Formula & Space group & System & observed & Method & Remark & Result \\
\hline
monoclinic Hf$_2$CoPt$_3$Si$_4$ & #8 & - & - & PET-OMat-S (machine-learned potential) & - & formation energy -0.76 eV per atom \\
monoclinic SnPtSe$_4$ & #10 & 2D form, 1 layer & - & MACE-MPA-0 (machine-learned potential) & doubtful: it includes the strain energy of another functional's geometry & formation energy -0.34 eV per atom \\
libethenite HCu$_2$PO$_5$ & - & N atom occupying an O lattice site (site 2 of 4), 1 in 20 & - & PBE & doubtful & net spin moment of the cell 7 μB \\
BiSbSeTe2 & P2/m & - & - & r²SCAN+D3(BJ) & - & hole mass (harmonic mean over directions) 0.131 m_e \\
hexagonal titanium aluminide (TiAl) & #187 & Si atom occupying an Al lattice site, 1 in 18 & - & SevenNet-0 (machine-learned potential) & - & substitution energy -0.50 eV \\
Mg3Zn4CdS8 & Pm & - & - & PET-OMAD-S+D3(BJ) (machine-learned potential) & - & bulk modulus 70 GPa \\
orthorhombic titanium monosilicide (TiSi) & #65 & - & TiSi (Pnma): formation enthalpy -39.2 kcal/mol, or -0.85 eV/atom (298 K) & PBEsol & - & formation energy -0.62 eV per atom \\
orthorhombic Ge$_2$N$_2$O & #36 & - & volume 13.68 Å³/atom (diffraction) & PBE & - & volume 14.3 Å³ per atom \\
orthorhombic ordered AgTaS$_{1.5}$Te$_{1.5}$ & #38 & Zn atom occupying an Ag lattice site, 1 in 6 & - & PET-OMAD-S (machine-learned potential) & - & substitution energy -0.26 eV \\
cubic Au$_3$Zn & #221 & (1 1 1) slab, 9.3 Å film & - & PBE & doubtful: it includes the strain energy of another functional's geometry & surface energy 0.56 J/m² \\
tetragonal iron telluride & - & neutral missing Fe atom, 32-atom cell & - & rev-vdW-DF2 & - & density of states within about 0.4 eV of the Fermi level 0.811 states/eV per atom; spin polarisation near the Fermi level -0.74 %; net spin moment of the cell 27 μB; largest spin moment on one atom 2.120 μB \\
NiAu & C2/m & (001) surface, 4.3 Å film & - & PBEsol & - & surface energy 1.59 J/m² \\
CdO & F-43m & (110) surface, 5.4 Å film & - & r2SCAN & - & electron affinity 4.63 eV \\
monoclinic ordered Cs$_{0.75}$K$_{0.125}$Rb$_{0.125}$Br$_{0.5}$I$_{0.5}$ & #12 & - & - & SevenNet-0+D3(BJ) (machine-learned potential) & doubtful: it relaxed to a cell whose proportions differ from the given one's by over 8% & formation energy -1.91 eV per atom \\
SnPtS2Se2 & C2/m & sheet, 2 layers & - & r²SCAN+rVV10+SOC & - & hole mass (harmonic mean over directions) 0.361 m_e \\
monoclinic GeHfN$_2$O & #8 & - & - & PBEsol & doubtful: it includes the strain energy of another functional's geometry & formation energy -1.35 eV per atom \\
monoclinic NbMoAs$_4$ & #12 & (1 0 0) slab, 8.4 Å film & - & r²SCAN+rVV10 & - & density of states within about 0.2 eV of the Fermi level 0.640 states/eV per atom \\
hexagonal ordered InGa$_{0.5}$Al$_{0.5}$O$_3$ & #187 & neutral Ga on the In site, 30-atom cell & - & LDA & - & mean outward shift of the defect site's first shell of neighbours -0.132 Å; largest shift of a host atom 0.135 Å \\
o-hafnium oxide & #29 & (1 0 0) slab, 5.2 Å film & bulk HfO2 (phase not stated): smallest direct gap 5.9 eV & HSE06@PBE & doubtful: a label or description may not fit the structure that was computed & calculated smallest direct gap 5.921 eV \\
trigonal Ga$_3$As$_2$Sb & #156 & - & - & PBE & - & volume 26.0 Å³ per atom \\
η-AuSn4 & Ccce & (001) surface, 10.0 Å film & - & MACE-MPA-0 (machine-learned potential) & - & surface energy 0.39 J/m² \\
cubic VNiSi & #216 & (1 1 0) slab, 7.8 Å film & - & PBE & - & density of states within about 0.2 eV of the Fermi level 0.611 states/eV per atom \\
β-quartz germanium dioxide & #180 & - & GeO2 (phase not stated): formation enthalpy -538 kJ/mol, or -1.86 eV/atom (298 K) & r2SCAN & doubtful: it includes the strain energy of another functional's geometry & formation energy -1.65 eV per atom \\
tetragonal ordered Mg$_{0.25}$Cd$_{0.5}$Zn$_{0.25}$S & #82 & - & - & PBEsol & - & mean electron effective mass 0.17 electron masses \\